NiAu2Zn2, (001) film, about 11 Å thick (on the ordered crystal's own axes), with Cu for the outermost Zn by PBEsol -> computed band gap 0.00 eV
rhombohedral V3AgS6 (R-3, rhombohedral), (11-20) face, 10.9 Å thin film by HSE06 (remark: doubtful) -> computed band gap 0.22 eV
rhombohedral Mg2SeTe (R3m, rhombohedral), (11-20) face, 6.6 Å thin film by HSE06 -> computed band gap 3.22 eV
TaNb5Mo6 (Immm) by HSE06 -> computed band gap 0.00 eV
tetragonal Fr4OCl2 (I4/mmm, tetragonal), (100) face, 8.7 Å thin film by HISS -> computed band gap 1.50 eV
trigonal MgI2 (P3m1, trigonal), 2D sheet, 2-layer by r²SCAN+D3(BJ)+SOC -> computed band gap 3.84 eV
InSn2, film, in (001) orientation,, t ≈ 7 Å, outermost Sn atoms replaced with Pb by r2SCAN -> computed band gap 0.00 eV
stannite Cu2HgGeTe4 (I-42m), (100) surface, 9.2 Å film by HSEsol+SOC -> computed band gap 0.38 eV
CaInN, film, in (100) orientation,, slab thickness of about 11 Å, indexed in the ordered cell, In atoms nearest the surface replaced with Tl by PBEsol -> computed band gap 0.00 eV
LaMnSbO6 (P312), (11-20) surface, 7.7 Å film by HISS -> computed band gap 3.86 eV
6R-CaSi2 (R-3m) by mBEEF -> computed band gap 0.00 eV; vs observed: band gap = 0 eV (6-layer polytype, metallic, no gap)
tetragonal ScGe (I41/amd, tetragonal), (101) face, 7.6 Å thin film by r²SCAN+SOC -> computed band gap 0.00 eV
monoclinic Hf4PtS10 (C2/m, monoclinic) by N12-SX -> computed band gap 2.09 eV
rhombohedral NbCo3 (R-3m, rhombohedral) by PBEsol -> computed band gap 0.00 eV
KNa2P, film, in (110) orientation,, slab thickness of about 8 Å, indexed in the ordered cell, Na atoms nearest the surface replaced with Li by HSE12 -> computed band gap 0.99 eV
monoclinic LaYbH2O4 (Pm, monoclinic) by HSE06 (remark: 4f levels left out) -> computed band gap 5.41 eV